ClITe in P2<sub>1</sub>/m by r²SCAN+D4 → total magnetic moment per atom 0.0 μB per atom
Ag<sub>3</sub>AuSe<sub>2</sub> in Cmme by HSE06 hybrid DFT → calculated energy gap 1.6 eV; vs measured: Ag3AuSe2 (I4132): band gap 0.9 eV (powder, diffuse reflectance)
Bi<sub>2</sub>STe<sub>2</sub> in R-3m by HSE06+D3 → cell volume per atom 30 Å³/atom; vs measured: volume 32.29 Å³/atom (diffraction)
LaSbS in P4/nmm by r2SCAN meta-GGA → ΔH<sub>f</sub> -1.8 eV/atom
F<sub>10</sub>H<sub>4</sub>K<sub>3</sub>Rh in P-1 by r²SCAN+rVV10 → cell volume per atom 14 Å³/atom
SmTeF in P4/nmm by r²SCAN+rVV10 → ΔH<sub>f</sub> -2.9 eV/atom
OsSbTa in F-43m by a learned potential, quasi-harmonic to first order, on a structure that the potential relaxed and DFT didn't → orientationally averaged coefficient of linear thermal expansion α at 300 K from a machine-learned interatomic potential 5.1 ppm/°C, average linear CTE (300–1000 K, MLIP) 5.3 ppm/°C, average Grüneisen parameter at 300 K from a machine-learning potential 1.57, α<sub>V</sub> K<sub>T</sub> (300 K, ML potential) 3.14 MPa/K, α<sub>a</sub>(300 K) from a machine-learned interatomic potential 5.1 ppm/°C, α<sub>b</sub> (300 K, MLIP) 5.1 ppm/°C
Ag<sub>2</sub>Sr<sub>3</sub> in R-3 by r²SCAN+rVV10 → highest Drude plasma frequency along any direction 2.77 eV, difference between the maximum and minimum plasma frequencies 0.62 eV
AsHgO<sub>3</sub> in P-31m by HSE06 hybrid DFT → calculated energy gap 2.6 eV
S<sub>2</sub>TiTl in P-3m1 by r2SCAN meta-GGA → relative spread of the superconducting gap Δ<sub>k</sub> across the Fermi surface in r2SCAN 109 %, ξ<sub>clean</sub> (r²SCAN) 177 nm, intrinsic London penetration depth calculated with r²SCAN 69 nm, electron–phonon coupling constant times mean square phonon energy in r2SCAN 225 meV², electron-phonon-coupling-weighted log-average phonon energy 9.4 meV
BrH<sub>2</sub>ISr<sub>2</sub> in P4mm by r2SCAN meta-GGA → total magnetic moment per atom 0.0 μB per atom
Ba2ZnO2Te in Cmcm, temperature: 300 by Boltzmann equation in PET-MAD, on a structure that the potential relaxed and DFT didn't → direction-averaged lattice thermal conductivity at 300 K from the phonon BTE with a machine-learning interatomic potential 1.59 W m⁻¹ K⁻¹, MLIP-BTE lattice thermal conductivity κ<sub>L</sub> in the best-conducting direction at 300 K 1.88 W m⁻¹ K⁻¹, smallest principal value of the MLIP-based BTE lattice thermal conductivity tensor at 300 K 1.30 W m⁻¹ K⁻¹, anisotropy factor κ<sub>lat</sub>(max)/κ<sub>lat</sub>(min) at T = 300 K from the BTE with MLIP force constants 1.44, mean phonon thermal conductivity κ<sub>ph</sub> at 300 K for isotopically pure material (Boltzmann transport, machine-learned force field) 1.60 W m⁻¹ K⁻¹, mean frequency-normalised phonon linewidth at 300 K from MLIP-based Boltzmann transport 4.8 %
MgP<sub>2</sub>Sn in Pmc2<sub>1</sub> by HSE06 hybrid DFT → calculated energy gap 1.5 eV
Li2PdAl in F-43m by phonons alone in r²SCAN, at 300 K → electron MFP at 300 K from r²SCAN 11.5 nm
TeZn in F-43m, (331) slab by r2SCAN meta-GGA (remark: may be polar) → specific surface energy 0.5 J/m²; vs measured: TeZn (F-43m): surface energy 0.56 J/m² ((110) face, fracture energy, fracture experiments)
SrNiCo2O6 in P-31m by r²SCAN+U → total magnetic moment per atom 0.0 μB per atom
InSbSe<sub>2</sub> in R3m by r2SCAN meta-GGA (remark: without LO-TO splitting) → top zone-centre optical mode 182 cm-1
ClNO<sub>3</sub> in P2<sub>1</sub> by vdW-DF3-opt2 → calculated density 2.00 g/cm³
NbH in Fm-3m by r2SCAN meta-GGA → ΔH<sub>f</sub> -0.1 eV/atom
I<sub>5</sub>InSn<sub>2</sub> in I4/mcm by r2SCAN meta-GGA → lightest principal electron mass 0.21 mₑ, electron effective mass for density of states calculations 0.97 mₑ, vertical energy gap from the conduction band edge to the next band up 1.11 eV, minimum energy separation to the next conduction band for states near the CBM 0.60 eV, lowest hole effective mass in any crystal direction 0.83 mₑ, hole effective mass in the heaviest direction 1.05 mₑ
Ir<sub>2</sub>MgSc in Fm-3m by r2SCAN meta-GGA → calculated density 12.03 g/cm³, cohesion energy 5.76 eV/atom, DOS at the Fermi level 0.398 per eV per atom
Al<sub>6</sub>Li<sub>2</sub>Pt<sub>3</sub> in P-3m1 by DFT (PBEsol) → ΔH<sub>f</sub> -0.9 eV/atom
C<sub>2</sub>NbTi in P6<sub>3</sub>/mmc by r2SCAN meta-GGA → total magnetic moment per atom 0.0 μB per atom
cubic perovskite CsCdF3 in Pm-3m by r2SCAN meta-GGA → ε<sub>inf</sub> 2.51, frequency of the softest optical mode at the Brillouin-zone center 84 cm-1, highest phonon frequency at Γ with the non-analytical term correction 428 cm-1
In<sub>4</sub>NaPd in Pmma by r2SCAN meta-GGA → calculated density 6.98 g/cm³, energy relative to competing phases 20 meV atom⁻¹, cohesion energy 2.81 eV/atom, DOS at the Fermi level 0.20 per eV per atom
CGeLa<sub>2</sub> in I-42d by a learned potential, on a structure that the potential relaxed and DFT didn't → volume of the MLFF-optimized structure without DFT optimization 23.51 Å³/atom, formation energy from a machine-learning potential on its own relaxed structure without DFT relaxation -0.607 eV/atom, MLIP energy above competing phases (MLIP-relaxed structure, no DFT relaxation) 36 meV atom⁻¹
S<sub>3</sub>SnSr in Pnma by r2SCAN meta-GGA → averaged effective mass of the heavier carrier type (electron or hole) 1.02 mₑ
CdPd<sub>2</sub>Sr<sub>2</sub> in Immm by r²SCAN+rVV10 → ΔH<sub>f</sub> -0.6 eV/atom
CuKS<sub>2</sub>TeTh in Cmcm by r2SCAN meta-GGA → total magnetic moment per atom 0.0 μB per atom
MnS in P6<sub>3</sub>/mmc by r²SCAN+rVV10 → largest site-resolved magnetic moment 4.25 μB, saturation magnetisation μ_0M_s 0.00 T, energy change from FM to the most stable non-FM ordering -173 meV per magnetic atom; vs measured: MnS (α, Fm-3m): ordered moment 5 μB (for Mn, 4.2 K)
RbNbOI4 in C2 by r2SCAN meta-GGA → electron effective mass for density of states calculations 2.55 mₑ, lightest principal electron mass 0.79 mₑ, heaviest principal electron mass 5.16 mₑ, vertical energy gap from the conduction band edge to the next band up 0.92 eV, hole DOS mass 3.01 mₑ, lowest hole effective mass in any crystal direction 0.42 mₑ
RbSb<sub>2</sub>Te<sub>4</sub>Tl in R-3m by HSE06 hybrid DFT → calculated energy gap 0.8 eV